Q: What does PBEsol give for BaSrHfZrO6 (space group Pmmm) (under +1.5% shear between [001] and [010]) (remark: doubtful: the cells may differ in a second way, such as a distortion that only some of them made, so their differences needn't come from the stated change)?
A: The harmonic average of the effective mass of holes over crystal directions is 1.203 m0, the strain energy is -1.936 meV atom⁻¹ and the τ_shear is 1.118 GPa.

Task: estimate the PBEsol result for Ba3PbSn4O12 (space group Pmm2) (remark: doubtful).
Answer: harmonic average of the effective mass of holes over crystal directions 2.019 m0

Task: estimate the PBEsol result for MgZn4S5 (space group R3m) ((0001) plane strained biaxially by -1.5%).
Answer: harmonic average of the effective mass of holes over crystal directions 0.468 m0, strain energy 4.417 meV atom⁻¹ and average of the two in-plane principal stresses (tension taken as positive) -2.261 GPa

Q: What does PBE give for Sr2ZrHfO6 (space group Pmm2) (remark: doubtful)?
A: The harmonic average of the effective mass of holes over crystal directions is 1.536 m0.

Q: What does revPBE give for Li2TaPO6 (space group R3)?
A: The harmonic average of the effective mass of holes over crystal directions is 2.486 m0.

Q: What does PBEsol give for Y2O3 (space group R-3c) (+1.5% biaxial strain in the (0001) plane, other dimensions held) (remark: doubtful)?
A: The harmonic average of the effective mass of holes over crystal directions is 2.361 m0.

Task: estimate the PBEsol result for Sc2In2AlN5 (space group R3m) (+1.6% equibiaxial strain in (0001), other strain components zero).
Answer: harmonic average of the effective mass of holes over crystal directions 0.607 m0, strain energy 8.514 meV atom⁻¹ and average of the two in-plane principal stresses (tension taken as positive) 7.666 GPa

Task: estimate the PBE+D3(BJ) result for Br2Cl3F3 (space group Cm).
Answer: harmonic average of the effective mass of holes over crystal directions 3.295 m0

Q: What does PW91 give for HfZr3O8 (space group Pmmm) (constrained to the HfTi3O8 lattice)?
A: The harmonic average of the effective mass of holes over crystal directions is 1.808 m0.

Task: estimate the PBEsol+U result for Sr2HfTiO6 (space group Pmm2) (remark: doubtful).
Answer: harmonic average of the effective mass of holes over crystal directions 1.351 m0

Task: estimate the PBE result for monoclinic zinc tungsten oxide ((100) plane strained biaxially by -2%) (remark: doubtful).
Answer: harmonic average of the effective mass of holes over crystal directions 2.019 m0

Task: estimate the PBE result for LaBiGa2O6 (space group P-3m1).
Answer: harmonic average of the effective mass of holes over crystal directions 2.432 m0

Q: What does LDA give for PbZnSe2 (space group P3m1) (remark: doubtful: the gap is so narrow that the bands may be inverted)?
A: The harmonic average of the effective mass of holes over crystal directions is 0.425 m0.

Q: What does PBEsol give for tin monocarbide (SnC) (space group R3m)?
A: The harmonic average of the effective mass of holes over crystal directions is 0.208 m0.

Q: What does PBE give for Zr3GeO8 (space group Immm)?
A: The harmonic average of the effective mass of holes over crystal directions is 1.881 m0, the isotropic shear modulus μ (Hill approximation) is 91.91 GPa and the VRH Young's modulus is 237.8 GPa.

When NiWO4 (P2/c) is measured, the ordered moment is 2.25 μB (for Ni, by neutron diffraction, on a single crystal).
Q: What does PBE give for wolframite nickel tungsten oxide (ε_[100] = +2.4%, uniaxial)?
A: The harmonic average of the effective mass of holes over crystal directions is 2.545 m0, the maximum spin magnetic moment on a single atom is 1.561 μB, the strain energy is 2.659 meV atom⁻¹ and the uniaxial stress (tension positive) is 3.492 GPa.